1. GdBa2SbO6 double perovskite: DFT-r2SCAN formation enthalpy -2.96 eV per atom
2. PbNb8 (I4/mmm): GFN1-xTB (tight binding) compression modulus 88 GPa
3. Hf2Te (Cmcm), cell parameters taken from Ti2Te: DFT-r2SCAN average DOS within approximately ±0.2 eV of the Fermi level 0.509 states/eV per atom
4. Al6Ga2Fe (P-62m): HSE12s (remark: doubtful: it relaxed to a cell whose proportions differ from the given one's by over 8%) magnetic moment 0.21 μB/atom
5. TiZr3O8 (P-43m), under biaxial strain of +1.2% in the (001) plane: rigid-ion Morse (force field) strain energy 5.503 meV per atom, mean in-plane stress σ_∥ (positive = tensile) 6.469 GPa
6. LiTa3O8 (P21/c): DFT-r2SCAN static relative permittivity 27.5
7. Ge2TeS3 (C2), -0.5% [010] uniaxial strain: revTPSS (remark: doubtful) m_h* (harmonic average over directions) 0.694 m0
8. Mn2HgMgTe4 (R3m): PBE0 (remark: not the ground state) maximum site-projected spin moment 4.698 μ_B
9. Hf3SSeTe4 (P3m1), external pressure of 2 GPa: r²SCAN+D3(BJ) average DOS within approximately ±0.2 eV of the Fermi level 0.170 states/eV per atom
10. Ru3Cr (Pm-3m), +1.6% [001] uniaxial strain: PET-OMat-S (machine-learned potential) strain energy 2.173 meV per atom, σ (uniaxial, tension positive) 3.386 GPa
11. Ti2Sn3S5Se5 (Cm), +4.5% biaxial strain in the (001) plane: r²SCAN+D3(BJ) mean atomic volume 24.4 Å3/atom
12. C6H6BIO2 (P-1): r²SCAN+D3(BJ) calculated band gap 3.56 eV
13. TaMoN2 (Pmm2), Pmm2 order with 33% unlike pairs: DFT-r2SCAN ρ 12.13 g/cm^3, ⟨d_NN⟩ 2.192 angstrom, a-axis lattice constant 2.864 angstrom, unit-cell parameter b 2.900 angstrom, c 15.07 angstrom
14. GaIn4Ti5 (P4/mmm): DFT-PBEsol formation enthalpy -0.29 eV per atom
15. AlCu2Ni2Ti3 (Pmm2): PET-OMat-S (machine-learned potential) (remark: without LO-TO splitting) highest optical phonon frequency at Γ 303 1/cm
16. FeCaC (P4/nmm): MS-B86bl (remark: doubtful: it includes the strain energy of another functional's geometry) formation enthalpy 0.00 eV per atom
17. L12 Pd3Fe, -1.6% [110] uniaxial strain: DFT-r2SCAN average DOS within approximately ±0.2 eV of the Fermi level 0.547 states/eV per atom, average electron speed at the Fermi level 3.732 10⁵ m/s, degree of spin polarisation around E_F -48.98 %, maximum site-projected spin moment 3.574 μ_B, strain energy 2.579 meV per atom, σ (uniaxial, tension positive) -3.702 GPa; vs expt.: unstrained Pd3Fe (Cu3Au type, Pm-3m): ordered moment = 2.7 μB (for Fe)
18. Al3P2As (P3m1): DFT-PBEsol m_h* (harmonic average over directions) 0.311 m0, isotropic shear modulus μ (Hill approximation) 43.57 GPa, E_VRH 111.0 GPa, elastic modulus C11 148.4 GPa, elastic modulus C12 52.96 GPa
19. Ru3Ni (Cmmm), on the lattice of Fe3Ni: DFT-PBEsol ⟨d_NN⟩ 2.367 angstrom, mean radius of the first coordination shell around the ruthenium site 2.550 angstrom
20. RhScGe (P-62m), +0.8% [11-20] uniaxial strain: DFT-HSE06 mean atomic volume 16.4 Å3/atom
21. beta-brass (ZnCu) (Pm-3m), under biaxial strain of +1.5% in the (111) plane: DFT-PBEsol average DOS within approximately ±0.2 eV of the Fermi level 0.247 states/eV per atom, average electron speed at the Fermi level 12.93 10⁵ m/s, strain energy 4.041 meV per atom, mean in-plane stress σ_∥ (positive = tensile) 3.940 GPa
22. Ta2HgO6 (P42/mnm): TM formation enthalpy -2.29 eV per atom
23. InCaBr3 (Pnma): DFT-PBEsol average electron effective mass 0.57 m0
24. Hf2S3Te (C2/m), -1% [010] uniaxial strain: HSE06+D3(BJ) calculated lowest direct bandgap 0.447 eV
25. Sn2Ba3O7 (Cmmm), under biaxial strain of -1.6% in the (100) plane: DFT-r2SCAN mean atomic volume 15.4 Å3/atom
26. Ti4PbZnN2 (P-6m2), under biaxial strain of -0.8% in the (0001) plane: DFT-r2SCAN a-axis lattice constant 3.074 angstrom, c 13.59 angstrom, ρ 7.344 g/cm^3, ⟨d_NN⟩ 2.290 angstrom, shortest center-to-vertex distance in the Ti coordination polyhedron 2.079 angstrom, maximum first-shell Ti–neighbour separation r_max 2.103 angstrom
27. C54 TiGe2 (Fddd): rVV10+SOC average DOS within approximately ±0.2 eV of the Fermi level 0.391 states/eV per atom
28. Hg3S2Se (P-4m2), P-4m2 ordered phase, 44% dissimilar pairs: DFT-PBEsol relative energy taking the P-4m2 atomic ordering with 22% unlike-species pairs as zero 0.675 meV per atom
29. C6H8Cl6Cu2N4 (P-1), -0.8% biaxial strain in the (001) plane: M11 (remark: not the ground state) calculated band gap 8.23 eV
30. TaHfTi2C2N2 (C2/m): DFT-PBEsol average DOS within approximately ±0.4 eV of the Fermi level 0.333 states/eV per atom
31. delafossite CuScO2 (R-3m): PBEsol+U mean atomic volume 12.6 Å3/atom; vs expt.: volume = 12.75 Å³/atom (diffraction)
32. GaInFe4N2 (P-6m2): MACE-MPA-0 (machine-learned potential) compression modulus 105 GPa